DFT results

A15 V3Ge [Pm-3n] by AM05 -> effective isotropic shear modulus μ 50.2 GPa, Young's modulus (isotropic average) 139 GPa, isotropic Poisson's ratio 0.386, single-crystal elastic constant C11 254 GPa, single-crystal elastic constant C12 177 GPa, single-crystal elastic constant C13 177 GPa; vs experimental value: C11 297 GPa, C12 104.2 GPa (single crystal, 300 K, ultrasonic pulse technique)
orthorhombic osmium diboride by HSE06 -> effective isotropic shear modulus μ 187 GPa, Young's modulus (isotropic average) 473 GPa, isotropic Poisson's ratio 0.267, single-crystal elastic constant C11 609 GPa, single-crystal elastic constant C12 185 GPa, single-crystal elastic constant C13 131 GPa; vs experimental value: Young's modulus 410 GPa (polycrystal, nanoindentation)
rhombohedral LaAlO3 [R-3c] by HSE06 -> effective isotropic shear modulus μ 107 GPa, Young's modulus (isotropic average) 272 GPa, isotropic Poisson's ratio 0.274, single-crystal elastic constant C11 350 GPa, single-crystal elastic constant C12 143 GPa, single-crystal elastic constant C13 104 GPa; vs experimental value: C11 337 GPa (Brillouin scattering and ultrasound), C12 151 GPa (Brillouin scattering and ultrasound), C13 93 GPa (Brillouin scattering and ultrasound)
pyrochlore yttrium dititanate [Fd-3m] by GGA-PBEsol -> effective isotropic shear modulus μ 106 GPa, Young's modulus (isotropic average) 271 GPa, isotropic Poisson's ratio 0.274, single-crystal elastic constant C11 352 GPa, single-crystal elastic constant C12 124 GPa, single-crystal elastic constant C13 124 GPa; vs experimental value: C11 329.5 GPa (single crystal, resonant ultrasound spectroscopy)
AlB2-type TaB2 [P6/mmm] by B3LYP -> effective isotropic shear modulus μ 185 GPa, Young's modulus (isotropic average) 462 GPa, isotropic Poisson's ratio 0.247, single-crystal elastic constant C11 596 GPa, single-crystal elastic constant C12 137 GPa, single-crystal elastic constant C13 216 GPa; vs experimental value: shear modulus 228 GPa (powder), Young's modulus 551 GPa (powder)
CsCl-type LaAg by MS2 -> effective isotropic shear modulus μ 16.0 GPa, Young's modulus (isotropic average) 43.8 GPa, isotropic Poisson's ratio 0.368, single-crystal elastic constant C11 66.6 GPa, single-crystal elastic constant C12 49.4 GPa, single-crystal elastic constant C13 49.4 GPa; vs experimental value: C11 60.3 GPa (270 K, elastic constant measurement), C12 43.2 GPa (270 K, elastic constant measurement)
Al1 Li1 O6 Si2 [C2/c] by vdW-DF2 -> effective isotropic shear modulus μ 71.1 GPa, Young's modulus (isotropic average) 180 GPa, isotropic Poisson's ratio 0.265, single-crystal elastic constant C11 201 GPa, single-crystal elastic constant C12 76.8 GPa, single-crystal elastic constant C13 98.4 GPa; vs experimental value: shear modulus 72 GPa (spodumene, single crystal, 298 K, isotropic average), Poisson's ratio 0.26 (spodumene, isotropic Voigt-Reuss-Hill average from single-crystal elastic constants); Al1 Li1 O6 Si2 (keatite type, P41212): Young's modulus 118 GPa (ceramic)
Ca2N (dicalcium nitride) [R-3m] by r²SCAN -> effective isotropic shear modulus μ 16.0 GPa, Young's modulus (isotropic average) 41.9 GPa, isotropic Poisson's ratio 0.309, single-crystal elastic constant C12 29.2 GPa, single-crystal elastic constant C13 5.4 GPa, single-crystal elastic constant C33 58.1 GPa
rock-salt cesium hydride [Fm-3m] by r²SCAN -> effective isotropic shear modulus μ 6.66 GPa, Young's modulus (isotropic average) 16.3 GPa, isotropic Poisson's ratio 0.222, single-crystal elastic constant C11 24.8 GPa, single-crystal elastic constant C12 2.2 GPa, single-crystal elastic constant C13 2.2 GPa
Al1 C3 Nb4 [P6_3/mmc] by vdW-DF2 -> effective isotropic shear modulus μ 127 GPa, Young's modulus (isotropic average) 312 GPa, isotropic Poisson's ratio 0.225, single-crystal elastic constant C11 366 GPa, single-crystal elastic constant C12 107 GPa, single-crystal elastic constant C13 115 GPa; vs experimental value: shear modulus 127 GPa, Young's modulus 306 GPa (413 MAX phase), Poisson's ratio 0.2 (413 MAX phase)
Si2ON2 [Cmc21] by optB86b-vdW -> effective isotropic shear modulus μ 92.3 GPa, Young's modulus (isotropic average) 218 GPa, isotropic Poisson's ratio 0.179, single-crystal elastic constant C11 276 GPa, single-crystal elastic constant C12 57.5 GPa, single-crystal elastic constant C13 39.2 GPa; vs experimental value: shear modulus 100 GPa (ceramic, extrapolated to zero porosity, MgO additive, ultrasonic phase comparison), Young's modulus 220 GPa (ceramic, hot-pressed), Poisson's ratio 0.2 (polycrystal, 100% dense, ultrasonic pulse-echo overlap and resonance)
antiferroelectric orthorhombic lead hafnate by GGA-PBEsol -> effective isotropic shear modulus μ 75.3 GPa, Young's modulus (isotropic average) 190 GPa, isotropic Poisson's ratio 0.264, single-crystal elastic constant C11 198 GPa, single-crystal elastic constant C12 94.1 GPa, single-crystal elastic constant C13 62.7 GPa
half-Heusler GdPdBi by revPBE -> effective isotropic shear modulus μ 32.9 GPa, Young's modulus (isotropic average) 85.2 GPa, isotropic Poisson's ratio 0.295, single-crystal elastic constant C11 112 GPa, single-crystal elastic constant C12 47.8 GPa, single-crystal elastic constant C13 47.8 GPa; vs experimental value: Young's modulus 102 GPa (half-Heusler, polycrystal, PEM)
L12 FeNi3 [Pm-3m] by revPBE -> effective isotropic shear modulus μ 91.8 GPa, Young's modulus (isotropic average) 236 GPa, isotropic Poisson's ratio 0.284, single-crystal elastic constant C11 260 GPa, single-crystal elastic constant C12 143 GPa, single-crystal elastic constant C13 143 GPa; vs experimental value: C11 246 GPa (298 K), C12 148 GPa (298 K)
chalcopyrite zinc germanium arsenide by GGA-PBEsol -> effective isotropic shear modulus μ 40.1 GPa, Young's modulus (isotropic average) 101 GPa, isotropic Poisson's ratio 0.255, single-crystal elastic constant C11 105 GPa, single-crystal elastic constant C12 50.2 GPa, single-crystal elastic constant C13 50.4 GPa
chalcopyrite CuGaS2 [I-42d] by RPBE -> effective isotropic shear modulus μ 34.5 GPa, Young's modulus (isotropic average) 88.1 GPa, isotropic Poisson's ratio 0.278, single-crystal elastic constant C11 94.5 GPa, single-crystal elastic constant C12 51.0 GPa, single-crystal elastic constant C13 52.1 GPa